DFT results

[LDA] rock-salt TaC, vanadium-on-Ta substitution, 1/16 substitution: D(E) averaged from about 0.4 eV below to about 0.4 eV above E_F = 0.338 states/eV per atom
[r²SCAN] orthorhombic WTe2, sheet, number of layers: 1: D(E) averaged from about 0.2 eV below to about 0.2 eV above E_F = 0.132 states/eV per atom
[SevenNet-0 (machine-learned potential)] Li4CaMgSi2 (R3m), neutral Ca antisite on the Li site (next to 3 Li and 3 Si), 32-site supercell, all Δμ = 0 relative to the elemental phases: E_f = 0.08 eV
[PBE+D3(BJ)] TiPtSSe3 (P3m1), neutral H interstitial, 24-atom cell, from the pure elements: E_f = 0.49 eV
[MACE-MPA-0 (machine-learned potential)] GeSi11 (P3m1), Al substituting for Ge, 1 in 4: substitution energy E_sub = 0.51 eV
[PET-OMat-S (machine-learned potential)] SnSi2 (P3m1), (11-20) surface, 6.2-Å-thick slab passivated with hydrogen: E_surf with the bulk solid and H2 molecules as reference states = 0.083 J/m2
[GGA-PBEsol] FeB (Cmcm): D(E) averaged from about 0.4 eV below to about 0.4 eV above E_F = 0.781 states/eV per atom, electron spin polarization in an energy window around E_F = -50.73 %, largest on-site spin moment = 1.187 μ_B [experiment: FeB (Pnma): ordered moment 1.1 μB (for Fe, 4 K, magnetisation)]
[GGA-PBE] half-Heusler YNiBi (F-43m), neutral Bi interstitial, 24-atom cell, from the pure elements (remark: doubtful: it includes the strain energy of another functional's geometry): E_f = 5.45 eV